α-TiPd (ε_biax = +2.4% in the (100) plane, all other strains zero) was studied in HSE12, where its frequency of the lowest Γ-point optical mode (negative values denote imaginary frequencies) equals 72.96 cm-1. Within r²SCAN+D3(BJ), Hf3S3Se2Te (P3m1) (+1.5% biaxial strain in the (0001) plane) is found to have a frequency of the lowest Γ-point optical mode (negative values denote imaginary frequencies) of 17.38 cm-1. Ga₃AlAs₂Sb₂ (P3m1) was studied in DFT (r2SCAN), where its computed energy gap equals 0.00 eV. Within HSE06+D3(BJ), ZrSSe (P3m1) (P = 3 GPa) is found to have a computed direct band gap of 1.865 eV. Within r²SCAN+D3(BJ)-ATM, Ca₂SnSe₄ (Pbam) is found to have an average volume per atom of 25.9 A^3/atom. Ni2In (Fd-3m) was studied in HISS, where its average volume per atom equals 13.4 A^3/atom. Experiment gives Ni2In (P63/mmc) a volume of 12.97 Å³/atom (diffraction). Within SevenNet-0 (machine-learned potential), LaAgAs (P6̄m2) is found to have an enthalpy of formation of -0.91 eV per atom. YNbP₂ (R3̄m) was studied in PET-MAD-S 1.6 (machine-learned potential), where its enthalpy of formation equals -1.31 eV per atom. Within DFT (r2SCAN), Ti₂As₂TeSe (Imm2) is found to have an average DOS within approximately ±0.4 eV of the Fermi level of 0.193 states/eV per atom, an ω_max(Γ) of the simulation cell of 301.8 cm-1 and an enthalpy of mixing ΔH_mix from the Immm end members TiAsTe and TiAsSe of 21.91 meV per atom. RbNaIn₂Si₂ (P4mm) was studied in HSEsol, where its average volume per atom equals 27.6 A^3/atom. Zn3TeN4 (I-42m) was studied in DFT (r2SCAN) (remark: without LO-TO splitting), where its maximum zone-center phonon frequency (no LO-TO splitting) equals 680 cm-1. LaYSc₂Au₄In₄ (C2/m) was studied in DFT (LDA) (remark: doubtful: it includes the strain energy of another functional's geometry), where its enthalpy of formation equals -0.68 eV per atom. ZrMoS₄ (Cm) was studied in HSE06+D3(BJ), where its bulk modulus K equals 57 GPa. Within vdW-DF2, YZn₂Ge₂ (P3̄m1) is found to have an average DOS within approximately ±0.2 eV of the Fermi level of 0.424 states/eV per atom. In₂Al₅N₄As₃ (R3m) was studied in DFT (LDA), where its average DOS within approximately ±0.4 eV of the Fermi level equals 0.240 states/eV per atom. Ag2InSnSb2 (R3m) (-0.75% uniaxial strain along [0001]) was studied in PET-OMat-S (machine-learned potential), where its strain-induced change in total energy equals 0.133 meV per atom and its axial stress under uniaxial loading (tensile positive) equals -0.195 GPa. CuTl₃Sb₂Te₂ (P4̄m2) was studied in PET-OMAD-S (machine-learned potential), where its bulk modulus K equals 41 GPa. Within SCAN0, Cd₂Zn₂S₃Te (R3m) is found to have a computed energy gap of 1.35 eV. Mg₂Sc₂Cd₃Zn (P4̄m2) was studied in SG4, where its enthalpy of formation equals -0.27 eV per atom. Within DFT (r2SCAN), MoTaC₂ (P6₃/mmc) is found to have an enthalpy of formation of -0.25 eV per atom. Sn4Se3Te (Cmmm) was studied in SevenNet-l3i5 (machine-learned potential), where its enthalpy of formation equals -0.39 eV per atom. Rb2TeO3 (P321) (-1.5% biaxial strain in the (0001) plane) was studied in HSE06+BSE, where its Eb (lowest direct exciton) equals 1.784 eV, its EX (lowest bright state) equals 3.435 eV and its real part of the complex refractive index at 589 nm with excitonic effects equals 1.833. Within DFT (PBEsol), CaRhNiSi₂ (I4̄m2) (remark: without LO-TO splitting) is found to have a maximum zone-center phonon frequency (no LO-TO splitting) of 394 cm-1. Within PET-OMAD-S (machine-learned potential), Ca₄SSe₃ (Cmmm) (ε_biax = -3.6% in the (001) plane, all other strains zero) is found to have a strain-induced change in total energy of 27.58 meV per atom and a mean in-plane stress (negative in compression) of -5.460 GPa. ScWN3 (Pmc21) was studied in DFT (r2SCAN), where its enthalpy of formation equals -1.06 eV per atom. BaCo₂O₆ (P3̄1m) was studied in mBEEF, where its average DOS within approximately ±0.4 eV of the Fermi level equals 0.384 states/eV per atom, its spin polarization ratio near the Fermi energy equals -96.33 % and its largest single-site spin moment (m_max) equals 0.879 μ_B. SiC (P3m1) (-1.5% uniaxial strain along [11-20]) was studied in non-SCC DFTB (tight binding), where its average volume per atom equals 10.4 A^3/atom. Experimentally, unstrained SiC (R3m) has a volume of 10.33 Å³/atom (diffraction). Within PBEsol on HSE06 bands + spin-orbit coupling, antiperovskite Sr₃NSb (Pm3̄m) (-3% biaxial strain parallel to (001)) is found to have a mean mobility of electrons over crystal directions at 300 K of 158.2 cm² V⁻¹ s⁻¹, an average electron mobility in the strained plane at 300 K of 103.3 cm² V⁻¹ s⁻¹, an electron mobility μe normal to the strain plane at 300 K of 267.9 cm² V⁻¹ s⁻¹, a direction-averaged hole drift mobility at 300 K of 154.6 cm² V⁻¹ s⁻¹, an average μh in the strain plane at 300 K of 179.2 cm² V⁻¹ s⁻¹ and a μp normal to the strained plane at 300 K of 105.3 cm² V⁻¹ s⁻¹. BaCa₂Bi₂ (P3̄m1) was studied in DFT (LDA) (remark: without LO-TO splitting), where its maximum zone-center phonon frequency (no LO-TO splitting) equals 176 cm-1. Nb₂CrMn₃ (P4/mmm) was studied in WC, where its average DOS within approximately ±0.4 eV of the Fermi level equals 1.189 states/eV per atom. LaMo₂Si₂C (P4/mmm) was studied in DFT (r2SCAN), where its frequency of the lowest Γ-point optical mode (negative values denote imaginary frequencies) equals 125.6 cm-1. Within DFT (r2SCAN), InGaBi₂ (P4̄m2) is found to have an average volume per atom of 35.3 A^3/atom.